DFT results

* C2PdRb2 [P-3m1, #164], lattice fixed to that of K2PdC2: GGA-PBEsol mean distance to the nearest neighbour 2.091 Å, mean distance from the Rb site to its 12 nearest neighbours 3.345 Å
* O8Ti3V [C2/m, #12], sheared by +1.8% between the [010] and [100] axes: SevenNet-l3i5 (machine-learned potential) energy relative to the unstrained cell 0.941 meV/atom, shear stress 1.580 GPa
* CuNiPdSn [Pmm2, #25]: PET-OMat-S (machine-learned potential) (remark: without LO-TO splitting) highest zone-center phonon 217 cm⁻¹
* ordered KCl0.5Br0.5 [P4/mmm, #123], lattice fixed to that of Tl2ClBr: revPBE computed band gap 4.2 eV
* KSrTiBiO6 [F-43m]: SevenNet-0 (machine-learned potential) formation energy -2.1 eV per atom
* AuNi2Ti [Fm-3m, #225]: MACE-MPA-0 (machine-learned potential) volume 14 Å³ per atom
* HfSeTe, sheet: HSE computed smallest direct gap 1.212 eV
* Mo3N4Ti [P-6m2, #187]: PET-MAD-S 1.6 (machine-learned potential) (remark: without LO-TO splitting) highest zone-center phonon 618 cm⁻¹
* AuCs2F6Ni [Fm-3m, #225]: GGA-PBE largest spin moment on one atom 1.051 μB
* cubic K2PtBr6 [Fm-3m], +2.4% shear strain between [110] and [001]: PBE0@PBE computed smallest direct gap 2.806 eV
* HfNb2O8V [Cmmm, #65]: r²SCAN (remark: doubtful: it includes the strain energy of another functional's geometry) formation energy -3.1 eV per atom
* Zr5CuSn3 [P63/mcm], -1.5% uniaxial strain along [0001]: PET-OMat-S (machine-learned potential) energy relative to the unstrained cell 2.275 meV/atom, uniaxial stress, positive in tension -2.583 GPa
* SnCN2H5Br3 [Amm2, #38]: GGA-PBEsol volume 17 Å³ per atom
* Heusler Co2SnTi [Fm-3m, #225]: GGA-PBEsol (remark: doubtful: the average over energy may be far from the value at the Fermi level itself, and can even change the other way) spin polarisation near the Fermi level 41.49 %
* Na [Im-3m, #229]: MACE-MPA-0 (machine-learned potential) volume 37 Å³ per atom; vs observed: volume 39.49 Å³/atom (293 K, diffraction)
* Ba2O6SnTi [Amm2, #38], ε_[001] = +2%, uniaxial: DFT-LDA computed band gap 2.0 eV